Simulation summary

Crystal  Space group  System  Functional  Result  measured
RhAsS  Pca21  -  r2SCAN  calculated minimum direct band gap 1.791 eV  -
4H-SiC  -  -  LDA (VWN)  calculated minimum direct band gap 3.304 eV  SiC (3C, F-43m): smallest direct gap = 6.0 eV (298 K)
SrLi4P2  R-3m  -  v2-sregTM  calculated minimum direct band gap 1.944 eV  -
CsSbCl6  R-3  ε_biax = -2.4% in the (0001) plane  PBEsol  calculated minimum direct band gap 2.122 eV  -
WAlO4  C2/m  -  SCAN  calculated minimum direct band gap 1.490 eV  -
AgAuCl4  C2/c  ε_biax = +1% in the (001) plane  SOGGA11-X  calculated minimum direct band gap 3.816 eV  -
SrZnAl2O5  C2  -  r2SCAN+D4  calculated minimum direct band gap 3.663 eV  -
Al2In2PAsSb2  Cm  -1.5% uniaxial strain along [100], other dimensions held  HISS  calculated minimum direct band gap 0.862 eV; strain energy Es 2.509 meV per atom; axial stress under uniaxial loading (tensile positive) -1.964 GPa  -
SnGe2Te3  Cm  -  r2SCAN  calculated minimum direct band gap 0.586 eV  -
AlSb3S2Se4  Cm  -  HSE06  calculated minimum direct band gap 1.999 eV  -
CsRbBr2F2  I4mm  at 2 GPa  B3LYP+SOC  calculated minimum direct band gap 3.850 eV  -
Ag2TlPO4  I-42m  lattice parameters set to Na2TlPO4 values  HSEsol  calculated minimum direct band gap 3.321 eV  -
β-SrCN2  -  at 8 GPa  rev-vdW-DF2  calculated minimum direct band gap 4.137 eV  -
NaAg4Cl5  I4/mmm  +0.75% uniaxial strain along [001]  PBEsol  calculated minimum direct band gap 2.371 eV  -
NaBaSrO6I  R3  -  r2SCAN  calculated minimum direct band gap 2.995 eV  -
ordered MgSbS2Br0.5Cl0.5  Cm  -  B3LYP+SOC  calculated minimum direct band gap 2.964 eV  -
InAlTe3  P21/m  -  r2SCAN+D3(BJ)  calculated minimum direct band gap 0.894 eV  -
GaAl2N3  P-3m1  +2.4% shear strain between [0001] and [1-100]  HSE06  calculated minimum direct band gap 5.391 eV  GaAl2N3 (alloy, P63mc): band gap = 4.87 eV (film, optical transmittance and reflectance)
GeBi2Te4  R-3m  uniaxially strained by -1.2% along [1-100]  vdW-DF-cx  calculated minimum direct band gap 0.654 eV  unstrained GeBi2Te4 (R-3m): band gap = 0.18 eV
CsGeO6I  P312  lattice parameters set to RbGeO6I values  PBEsol+D3(BJ)  calculated minimum direct band gap 2.866 eV  -
Te2Se  R3m  +2.4% biaxial strain in the (0001) plane, other dimensions held  r2SCAN+rVV10  calculated minimum direct band gap 0.755 eV  -
Pb3Sn3SeS5  Cm  +0.75% biaxial strain in the (100) plane  HSE06  calculated minimum direct band gap 1.325 eV; strain energy Es 0.510 meV per atom; mean in-plane stress σ∥ (positive = tensile) 0.380 GPa  -
YGaAl2N4  Pmm2  uniaxially strained by +2.4% along [010]  DD-r2SCANH  calculated minimum direct band gap 4.115 eV  -
NaTlS2  R-3m  -  r2SCAN  calculated minimum direct band gap 1.219 eV  -